{"formula": "Zr(CN2)2", "sg": "Pbcn", "xc": "r2SCAN+rVV10", "calculated band gap [eV]": 2.95}
{"formula": "Fe₂MoO₆", "sg": "Cc", "xc": "r2SCAN+U", "calculated band gap [eV]": 1.74}
{"formula": "LaGeP₂", "sg": "P1̄", "xc": "r2SCAN+rVV10", "volume [Å³ per atom]": 23.7}
{"formula": "FeRu", "sg": "P63/mmc", "xc": "DFT-r2SCAN", "density [g/cm³]": 10.04, "cohesive energy [eV/atom]": 5.35, "states at Fermi level [per eV per atom]": 0.782}
{"formula": "Cs₂₆B₂P₆Te₇", "sg": "P3̄", "xc": "DFT-r2SCAN", "net moment [μB per atom]": 0.00}
{"formula": "Li₆AlCl₉", "sg": "P3̄1m", "xc": "the RPA on the volume (on r2SCAN's orbitals)", "volume by the RPA [Å³ per atom]": 17.92}
{"formula": "ZrTaN₃", "sg": "Pba2", "xc": "DFT-r2SCAN", "energy of formation [eV per atom]": -1.54}
{"formula": "Sc₂SnTe₅", "sg": "Cm", "case": "NM calculation", "xc": "r2SCAN+rVV10", "volume [Å³ per atom]": 30.8}
{"formula": "Na₂HgGe (100) surface", "sg": "Cmcm", "xc": "r2SCAN+rVV10", "work function [eV]": 2.68}
{"formula": "RbFe₃Mo₂O₁₁", "sg": "P321", "xc": "r2SCAN+U", "energy of formation [eV per atom]": -1.82}
{"formula": "SrPtAs₂O₅", "sg": "Pnma", "xc": "r2SCAN+rVV10", "density [g/cm³]": 6.30, "energy above competing phases [meV/atom]": 30, "cohesive energy [eV/atom]": 4.94}
{"formula": "BiSc3O6", "sg": "R-3", "xc": "r2SCAN+rVV10", "net moment [μB per atom]": 0.00}
{"formula": "Li₂NiGeO₄", "sg": "Imma", "xc": "r2SCAN+U", "energy of formation [eV per atom]": -1.92}
{"formula": "Cr₃Pt₄Ga", "sg": "P4/mmm", "xc": "DFT-r2SCAN", "bulk modulus [GPa]": 196}
{"formula": "ordered BiSbTe₀.₅Se₂.₅", "sg": "P1̄", "xc": "r2SCAN+rVV10", "volume [Å³ per atom]": 30.4}
{"formula": "V₈Mn₅Al₃", "sg": "R3m", "xc": "DFT-r2SCAN", "shear modulus [GPa]": 68, "Young's modulus [GPa]": 165}
{"formula": "V2Au3P3", "sg": "C2/m", "xc": "r2SCAN+rVV10", "volume [Å³ per atom]": 14.9}
{"formula": "Ni₂TeS₂", "sg": "Pmma", "xc": "r2SCAN+rVV10", "energy of formation [eV per atom]": -0.38}
{"formula": "Cu₂CSe₃", "sg": "C2", "xc": "r2SCAN+rVV10", "volume [Å³ per atom]": 19.5}
{"formula": "cubic BaMoO₃", "xc": "DFT-r2SCAN", "bulk modulus [GPa]": 184}
{"formula": "cristobalite-like BPO₄", "measured": "volume 10.38 Å³/atom (diffraction)", "xc": "DFT-r2SCAN", "volume [Å³ per atom]": 10.5}
{"formula": "FeSbO₃", "sg": "Cmc2₁", "xc": "r2SCAN+U", "net moment [μB per atom]": 0.00}
{"formula": "In2SiTe5", "sg": "C2", "xc": "r2SCAN+rVV10", "density [g/cm³]": 5.39, "energy above competing phases [meV/atom]": 58, "cohesive energy [eV/atom]": 3.09}
{"formula": "LiCa₆Ni₅N₆", "sg": "Pmmm", "xc": "DFT-r2SCAN", "density [g/cm³]": 3.89, "energy above competing phases [meV/atom]": 0, "cohesive energy [eV/atom]": 4.44, "states at Fermi level [per eV per atom]": 0.13}
{"formula": "Mg₂SiO₄", "sg": "Cmmm", "measured": "Mg2SiO4 (forsterite (olivine), Pnma): shear modulus 81.1 GPa (single crystal, 298 K, isotropic average); Mg2SiO4 (orthorhombic, Pnma): Young's modulus 201 GPa (293 K, polycrystal average from single-crystal data)", "xc": "DFT-r2SCAN", "shear modulus [GPa]": 112, "Young's modulus [GPa]": 270}
{"formula": "Cd₃IrO₆", "sg": "Ia3̄", "xc": "DFT-HSE06", "largest atomic moment [μB]": 1.21, "magnetisation [T]": 0.00, "lead of parallel spins over the best other order [meV per magnetic atom]": -57}
{"formula": "Sc2ZrS4", "sg": "Cmmm", "xc": "r2SCAN+rVV10", "net moment [μB per atom]": 0.00}
{"formula": "FeAl₁₅C₁₂", "sg": "R3m", "xc": "DFT-r2SCAN", "net moment [μB per atom]": 0.00}
{"formula": "CoHfSnO₆", "sg": "P4₂nm", "xc": "r2SCAN+U+rVV10", "largest atomic moment [μB]": 0.95, "magnetisation [T]": 0.00, "lead of parallel spins over the best other order [meV per magnetic atom]": -6}
{"formula": "Cu₃TaO₄", "sg": "P1̄", "xc": "DFT-r2SCAN", "volume [Å³ per atom]": 13.0}
{"formula": "MnZn₂Ga₂P₄", "sg": "P4̄2₁m", "xc": "r2SCAN+rVV10", "energy of formation [eV per atom]": -0.40}
{"formula": "hexagonal Laves phase TaFe₂", "xc": "DFT-r2SCAN", "self-consistent anisotropy field in r2SCAN [T]": 1.1, "self-consistent magnetic hardness κ in r2SCAN": 0.68, "self-consistent bound on the energy product in r2SCAN [kJ/m³]": 306, "magnetisation μ0M in r2SCAN [T]": 1.24}